Simulation summary

crystal	symmetry	case	functional	remark	result	experiment
CsCl-type LiAg	Pm-3m, #221	-	WC	-	volume 15 Å³ per atom	volume 15.90 Å³/atom (diffraction)
rhombohedral cadmium dichloride (CdCl2)	R-3m, #166	+2% biaxial strain parallel to (0001), zero out-of-plane strain	PBE+D3(BJ)	without LO-TO splitting	top optical phonon 215 cm⁻¹	-
orthorhombic ordered Ga0.875Al0.125Sb	Pmm2, #25	-	PET-MAD-S 1.6 (machine-learned potential)	-	shear modulus (Hill average) 28.05 GPa; Young's modulus (Hill average) 70.67 GPa	-
rhombohedral ZrSiS4	R-3m, #166	-	DFT-PBEsol	-	density of states within about 0.2 eV of the Fermi level 0.444 states/eV per atom	-
tetragonal Ni3Ir3FeMn	P-4m2, #115	-	DFT-PBEsol	-	volume 12 Å³ per atom	-
tetragonal Ni2LuSi2	I4/mmm, #139	under biaxial strain of -2% in the (001) plane	DFT-PBEsol	without LO-TO splitting	top optical phonon 440 cm⁻¹	-
trigonal InYN2	P-3m1, #164	-	DFT-PBEsol	-	volume 13 Å³ per atom	-
tetragonal YInGeMoS8	I-4m2, #119	-	DFT (LDA)	doubtful	density of states within about 0.4 eV of the Fermi level 0.278 states/eV per atom	-
orthorhombic Mg4Cd3O7	Imm2, #44	-	DFT-r2SCAN	-	mean electron mass 0.28 electron masses	-
trigonal AlGa2P3	P3m1, #156	under biaxial strain of +2% in the (0001) plane	DFT-r2SCAN	-	volume 21 Å³ per atom	-
orthorhombic ordered InP0.25As0.75	Cmm2, #35	-	HSEsol	-	calculated smallest direct gap 0.268 eV	-
orthorhombic SnTiSr2O6	Pmm2, #25	at the lattice parameters of Ba2TiSnO6	DFT-r2SCAN	doubtful	mean electron mass 0.42 electron masses	-